{"compound": "Ca3TeO6", "space_group": "R-3", "method": "r2SCAN meta-GGA", "theoretical density [g/cm³]": 4.285, "⟨dNN⟩ [angstrom]": 2.044, "a-axis lattice constant [angstrom]": 5.782, "unit-cell parameter c [angstrom]": 13.81, "average distance from the Te site to its 6 nearest neighbors [angstrom]": 1.925}
{"compound": "BiTl₂SbO₈", "space_group": "#71", "method": "MACE-MPA-0 (machine-learned potential)", "remark": "doubtful: the cell is unstable against strain in DFT", "G_Hill [GPa]": 42.47, "E_VRH [GPa]": 111.5, "ν_VRH": 0.313, "polycrystalline longitudinal elastic wave velocity vl [km/s]": 4.339, "transverse elastic wave velocity in the polycrystal [km/s]": 2.263, "elastic Debye temperature θD [K]": 309.3}
{"compound": "Cr₂N", "space_group": "#136", "method": "HSE06 hybrid DFT", "mean atomic volume [Å^3/atom]": 9.4, "experiment": "Cr2N (P-31m): volume 9.97 Å³/atom (diffraction)"}
{"compound": "MnFeGe2", "space_group": "Cmmm", "method": "DFT (PBEsol)", "magnetization M [μB/atom]": 0.16}
{"compound": "CAuClSe", "space_group": "Cmcm", "system": "-1.5% biaxial strain in the (010) plane", "method": "SevenNet-0+D3(BJ) (machine-learned potential)", "remark": "doubtful: it relaxed to a cell whose proportions differ from the given one's by over 8%", "total energy per atom referenced to zero strain [meV/atom]": 0.811, "average in-plane stress (tensile positive) [GPa]": -0.253}
{"compound": "ZrTe₂", "space_group": "#166", "method": "HSEsol", "calculated electronic band gap [eV]": 0.00}
{"compound": "PtLa₂", "space_group": "#166", "method": "vdW-DF3-opt1", "mean atomic volume [Å^3/atom]": 30.7}
{"compound": "Au₅Hf", "space_group": "#65", "method": "DFT (PBEsol)", "electronic DOS in a window of about ±0.2 eV centered on the Fermi energy [states/eV per atom]": 0.453, "G_Hill [GPa]": 34.22, "E_VRH [GPa]": 96.12, "ν_VRH": 0.404, "polycrystalline longitudinal elastic wave velocity vl [km/s]": 3.410, "transverse elastic wave velocity in the polycrystal [km/s]": 1.366}
{"compound": "MnGe₂", "space_group": "#140", "method": "DFT (PBEsol)", "mean atomic volume [Å^3/atom]": 14.1}
{"compound": "IrY₆O₁₂", "space_group": "#148", "system": "uniaxial strain ε = +3% along [0001]", "method": "DFT (PBEsol)", "remark": "doubtful", "electron effective mass [mₑ]": 1.81}
{"compound": "Ni₂Co₂Fe₃Mn₃", "space_group": "#99", "method": "MEAM (force field)", "mean atomic volume [Å^3/atom]": 11.6}
{"compound": "Ga4Al3As3Sb4", "space_group": "R3m", "method": "SCAN+rVV10", "remark": "doubtful: it includes the strain energy of another functional's geometry", "formation enthalpy [eV/atom]": -0.23}